DFT results

1. scheelite-type lead tungstate: r2SCAN formation energy from the elements -2.07 eV per atom; vs experimental value: formation enthalpy -1121 kJ/mol (298 K, Kubaschewski's thermochemical tables)
2. LuFeO3 orthoferrite: r2SCAN formation energy from the elements -2.78 eV per atom
3. zinc-blende BP (F-43m): LDA formation energy from the elements -0.45 eV per atom; vs experimental value: formation enthalpy -29 kcal/mol, or -0.629 eV/atom (cubic, 295 K, from violet phosphorus)
4. C15 HfCo2: revPBE+D3 formation energy from the elements -0.39 eV per atom; vs experimental value: formation enthalpy -118 kJ/mol (by direct synthesis calorimetry)
5. H4 Mg10 O18 Si3 (Pnn2, #34): SCAN formation energy from the elements -2.75 eV per atom; vs experimental value: H4 Mg10 O18 Si3 (superhydrous B, Pnnm): formation enthalpy -9328 kJ/mol (298 K, drop-solution calorimetry)
6. Au1 Hf2 (I4/mmm, #139): r2SCAN0 formation energy from the elements -0.48 eV per atom
7. tetragonal TlSe (I4/mcm): r2SCAN+D4 formation energy from the elements -0.38 eV per atom; vs experimental value: formation enthalpy -61 kJ/mol, or -0.316 eV/atom (α, 298.15 K, electrochemical cell)
8. chalcopyrite silver gallium sulfide: rev-vdW-DF2 formation energy from the elements -0.53 eV per atom; vs experimental value: formation enthalpy -302.8 kJ/mol (298 K, EMF)
9. α-zinc silicate: HSE06 formation energy from the elements -2.18 eV per atom; vs experimental value: formation enthalpy -1636.7 kJ/mol (298 K)
10. LaB6 (lanthanum hexaboride) (Pm-3m, #221): HSE06 formation energy from the elements -0.59 eV per atom; vs experimental value: formation enthalpy -400 kJ/mol (cubic hexaboride)
11. YB4 (yttrium tetraboride) (P4/mbm, #127), structure from r2SCAN relaxation: RPA formation energy from the elements -0.64 eV per atom; vs experimental value: formation enthalpy -261.7 kJ/mol, or -0.5425 eV/atom (UB4 type, 298 K, reaction calorimetry with Pt)
12. SrHI3O9 (P21/c): r2SCANh formation energy from the elements -0.88 eV per atom
13. wurtz-stannite Cu2CdSiS4: MS2 formation energy from the elements -0.48 eV per atom
14. BiCuOSe (bismuth copper oxyselenide) (P4/nmm, #129): r2SCAN+D3 formation energy from the elements -0.75 eV per atom
15. Ir2S3 (iridium(III) sulfide) (Pbcn, #60): B3LYP formation energy from the elements -0.51 eV per atom; vs experimental value: formation enthalpy -234 kJ/mol
16. Ga1 Hf1 Ni2 (Fm-3m, #225): PBE+D3 formation energy from the elements -0.58 eV per atom